DFT results

Within DFT (r2SCAN), Mg₃Pd₄Bi (space group R-3m, no. 166) is found to have a V/N of 17.0 A^3/atom.

Within the Bethe-Salpeter equation (on r2SCAN's bands), jeppeite (K₂Ti₆O₁₃) is found to have a BSE binding energy of the lowest singlet exciton of 0.877 eV, a ΔEST of 36.4 meV, an oscillator strength of the first bright exciton along its strongest polarization direction of 2.4 per nm³, a total oscillator strength f_tot of the first bright exciton of 0.80 per nm³, a splitting between the lowest singlet and the first non-dark singlet of 0.000 meV and a first bright exciton energy above S1 of 65 meV.

Within DFT (r2SCAN), the Pt₅Ge(110) surface (space group C2/m, no. 12) is found to have a specific surface energy of 1.52 J/m².

Within HSE06+D3, tetradymite-type Sb₂Te₂Se is found to have an ω_max(Γ) in HSE06 without LO-TO splitting of 196 cm^-1 and a Raman shift of the strongest line from 150 to 450 cm⁻¹ calculated with HSE06 of 196 cm^-1. Measurements on it find a highest zone-centre phonon of 168 cm⁻¹ (rhombohedral tetradymite-type, 300 K, polarised micro-Raman).